Compound, Space group, Case, observed, Theory, Remark, Result
millerite (NiS), R3m, -, "formation enthalpy -82 kJ/mol (millerite, 298.15 K)", r²SCAN+rVV10, -, formation energy -0.48 eV per atom
full-Heusler Fe2MnSi, -, -, "ordered moment 2.3 μB (L2_1 full Heusler, for Mn, neutron diffraction)", vdW-DF2, -, spin moment of Fe 0.65 μB; spin moment of Mn 2.47 μB
silicon-I, -, -, highest zone-centre phonon 520 cm⁻¹ (Raman scattering), B3LYP, without LO-TO splitting, highest zone-center phonon 518 cm⁻¹
tetragonal Eu2ZnGe2OS6, "P-42_1m, No. 113", on the r2SCAN structure, "band gap 2.35 eV (powder, diffuse reflectance)", PBE0, -, theoretical band gap 2.59 eV